Simulation summary

When Ca4Au3Sb (I4/mmm) is calculated with PBEsol, the cell volume per atom is 24 A^3/atom. Measurements on CNb2S2 (R-3m) find a volume of 15.76 Å³/atom (diffraction). When CNb2S2 (R-3m) is calculated with r2SCAN+D3(BJ), the cell volume per atom is 16 A^3/atom. We ran MACE-MPA-0 (machine-learned potential) on BNi2Rh4Ti2 (I4/mmm) (under uniaxial strain of +1% in the [110] direction) and found that its cell volume per atom is 13 A^3/atom. As measured, Pt3Te4 (R-3m) has a volume of 23.21 Å³/atom (diffraction). We ran rVV10 on mitrofanovite Pt3Te4 (R-3m) and found that its cell volume per atom is 25 A^3/atom. When Al2Co3W (P4/mmm) is calculated with PBEsol, the cell volume per atom is 12 A^3/atom. When Br5IrK2 (P4/mmm) is calculated with LDA, the cell volume per atom is 30 A^3/atom. When CF3I (Cmc2_1) (-1.5% biaxial strain parallel to (010)) is calculated with PBEsol+D3, the cell volume per atom is 18 A^3/atom. Experiment gives HgNa (Cmcm) at ambient pressure a volume of 25.26 Å³/atom (diffraction). We ran PET-OMat-S (machine-learned potential) on HgNa (Pmma) (optimized at 4 GPa from an initial Pmma structure) and found that its cell volume per atom is 22 A^3/atom. Measurements on CuO2Sc (R-3m) find a volume of 12.75 Å³/atom (diffraction). We ran r2SCAN on delafossite CuO2Sc (R-3m) and found that its cell volume per atom is 13 A^3/atom. We ran r2SCAN+rVV10 on HfTiN (P4/nmm) and found that its cell volume per atom is 14 A^3/atom. We ran PBEsol on Ga7PAs2Sb4 (R3m) and found that its cell volume per atom is 26 A^3/atom. We ran r2SCAN on AlMn (P4/mmm) (under uniaxial strain of -2.25% in the [001] direction) and found that its cell volume per atom is 13 A^3/atom. When PtZn7 (Fm-3m) is calculated with SevenNet-0 (machine-learned potential), the cell volume per atom is 14 A^3/atom. We ran r2SCAN on Ti4Ir2Co4NiPtAl4 (I-42m) and found that its cell volume per atom is 13 A^3/atom. When Hg2Cd3S3Se2 (Imm2) is calculated with r2SCAN, the cell volume per atom is 27 A^3/atom. When Sr3Au2Sn3Pb (P1) (P1 order with 50% unlike pairs) is calculated with PBEsol, the cell volume per atom is 28 A^3/atom. We ran PBEsol on Mo2NO5Pb2 (P4/mmm) and found that its cell volume per atom is 13 A^3/atom. When NbO11PbTaV2 (R3m) (-2% biaxial strain parallel to (0001)) is calculated with PBEsol, the cell volume per atom is 15 A^3/atom. We ran PBEsol on Al5Mn2Sc (I4/mmm) and found that its cell volume per atom is 15 A^3/atom. We ran rev-vdW-DF2 on CdGeO6Te (P-31m) (-0.5% biaxial strain parallel to (0001)) and found that its cell volume per atom is 13 A^3/atom. When BaIn4IrRh2 (R-3m) (+3% biaxial strain parallel to (11-20)) is calculated with HSE06, the cell volume per atom is 24 A^3/atom. When CaNiOS (Cmc2_1) is calculated with PBEsol, the cell volume per atom is 15 A^3/atom. When Al3GaLa2Pt4 (P-4m2) is calculated with r2SCAN, the cell volume per atom is 19 A^3/atom. We ran PBEsol on Cu3FrS2 (P-3m1) and found that its cell volume per atom is 27 A^3/atom. When As3In4N (Pmm2) (+1.5% biaxial strain parallel to (001)) is calculated with SevenNet-0 (machine-learned potential), the cell volume per atom is 26 A^3/atom. When Pt3V (Pm-3m) is measured, the volume is 14.59 Å³/atom (diffraction). We ran r2SCAN on Pt3V (Pm-3m) and found that its cell volume per atom is 15 A^3/atom. We ran r2SCAN+D3(BJ) on Pt5SSe8Te (P3m1) (+1% biaxial strain parallel to (0001)) and found that its cell volume per atom is 21 A^3/atom. We ran PBEsol on Pb4S2SnTe3 (I4mm) (-0.8% biaxial strain parallel to (001)) and found that its cell volume per atom is 30 A^3/atom. When CoMo2Ru3 (P-6m2) is calculated with SevenNet-0 (machine-learned potential), the cell volume per atom is 14 A^3/atom. When In2SnTi5 (I4/mmm) is calculated with SevenNet-l3i5 (machine-learned potential), the cell volume per atom is 19 A^3/atom. When Al3In4Sb7 (R3m) (+1.5% biaxial strain parallel to (0001)) is calculated with MACE-MPA-0 (machine-learned potential), the cell volume per atom is 34 A^3/atom. When Ag3C (P6_322) is calculated with rSCAN, the cell volume per atom is 15 A^3/atom.